Computed values

Task: estimate the LDA result for monoclinic BiYO4 in P2/c.
Answer: calculated band gap E_g 0.7 eV

Task: estimate the HSE06 result for the tetragonal GaKPo2(101) surface in I4/mcm (thickness t = 8.2 Å).
Answer: calculated band gap E_g 1.7 eV

Task: estimate the HSE06 result for a (100) film of ZnCu2Au (ca. 8 Å thick).
Answer: calculated band gap E_g 0.0 eV

Q: What does HSE06 give for the monoclinic Nb2Hf2C3(001) surface in C2/m (thickness t = 10.7 Å)?
A: The calculated band gap E_g is 0.0 eV.

Q: What does PBEsol give for Ni5CuAu3 in Imm2?
A: The calculated band gap E_g is 0.0 eV.

Q: What does sX-LDA give for alpha-cristobalite GeO2?
A: The calculated band gap E_g is 5.3 eV.
In experiments on GeO2 (rutile, P42/mnm), the band gap is 4.6 eV (single crystal, spectroscopic ellipsometry).

Task: estimate the r²SCAN+D3(BJ) result for orthorhombic CdMgSSe in Pmn21.
Answer: calculated band gap E_g 2.0 eV

Task: estimate the N12 result for Ag5Al2 in R-3m.
Answer: calculated band gap E_g 0.0 eV

Q: What does LDA give for the (10-10) surface of AgAlSe2 in R-3m (5.4 Å film)?
A: The calculated band gap E_g is 0.0 eV.
Experimentally, bulk AgAlSe2 (chalcopyrite, I-42d) has a band gap of 2.55 eV.

Task: estimate the HSE06 result for monoclinic Zn2Pd3Pt2 in C2/m.
Answer: calculated band gap E_g 0.0 eV

Q: What does HSE06 give for the orthorhombic Al3Ca2(100) surface in Fdd2 (thickness t = 5.1 Å)?
A: The calculated band gap E_g is 0.0 eV.

Q: What does LDA give for the orthorhombic SnZr3N(100) surface in Cmcm (thickness t = 5.1 Å)?
A: The calculated band gap E_g is 0.0 eV.

Q: What does HISS give for AgGeSiP3 in P1 (remark: doubtful)?
A: The calculated band gap E_g is 0.6 eV.

Q: What does r2SCAN give for the monoclinic Ga2AgSc8(110) surface in C2/m (thickness t = 4.4 Å)?
A: The calculated band gap E_g is 0.0 eV.

Q: What does HSE06 give for the trigonal RhNaS2(11-20) surface in P-3m1 (thickness t = 7.2 Å)?
A: The calculated band gap E_g is 1.4 eV.

Task: estimate the HSE06 result for the monoclinic OsSrO3(001) surface in C2/m (thickness t = 16.4 Å).
Answer: calculated band gap E_g 0.5 eV

Task: estimate the HISS+SOC result for the (11-20) surface of BaPtZnIn in R3m (9.0 Å film).
Answer: calculated band gap E_g 0.0 eV

Task: estimate the r²SCAN+SOC result for PbCd2SeTe2 in Cm.
Answer: calculated band gap E_g 1.2 eV

Task: estimate the HSE06 result for the (100) surface of BaPt2Al2 in P4/nmm (11.1 Å film).
Answer: calculated band gap E_g 0.0 eV

Q: What does vdW-DF-C09 give for the tetragonal Al5Cu4Rh(110) surface in P4/m (thickness t = 4.6 Å)?
A: The calculated band gap E_g is 0.0 eV.

Task: estimate the PBEsol result for the tetragonal SnIn2Au4Sb(100) surface in I4/mmm (thickness t = 8.4 Å).
Answer: calculated band gap E_g 0.0 eV

Task: estimate the PBEsol result for Ba3CaSr2Fe2O12 in P-4.
Answer: calculated band gap E_g 0.0 eV

Task: estimate the LDA (VWN) result for the tetragonal CuAgY(110) surface in I4mm (thickness t = 12.5 Å).
Answer: calculated band gap E_g 0.0 eV

Q: What does HSEsol+SOC give for the monoclinic W3HfC4(010) surface in C2/m (thickness t = 7.8 Å)?
A: The calculated band gap E_g is 0.0 eV.

Task: estimate the HSE06 result for the (11-20) surface of CaBi2O6 in P-31m (8.3 Å film).
Answer: calculated band gap E_g 2.3 eV

Task: estimate the HSE12s result for the tetragonal Pd5Sc4Ca(110) surface in P4/mmm (thickness t = 9.4 Å).
Answer: calculated band gap E_g 0.0 eV

Q: What does WC give for the monoclinic ScSeS(001) surface in C2/m (thickness t = 10.1 Å)?
A: The calculated band gap E_g is 0.9 eV.

Q: What does BEEF-vdW give for the monoclinic CuPbF4(010) surface in C2/m (thickness t = 11.5 Å) (remark: doubtful: the cells may differ in a second way, such as a distortion that only some of them made, so their differences needn't come from the stated change)?
A: The calculated band gap E_g is 0.6 eV.

Q: What does vdW-DF3-opt2 give for orthorhombic Ti4SiC2 in Cmcm?
A: The calculated band gap E_g is 0.0 eV.

Task: estimate the r²SCAN+D3(BJ) result for a sheet of HfTeSe4 in P2/m (1 layer).
Answer: calculated band gap E_g 1.2 eV

Q: What does HSE06 give for the rhombohedral Al3In2P4Sb(11-20) surface in R3m (thickness t = 6.1 Å)?
A: The calculated band gap E_g is 0.8 eV.

Task: estimate the HSE06 result for the (11-20) surface of BeHgZn2S4 in R3m (5.6 Å film).
Answer: calculated band gap E_g 3.1 eV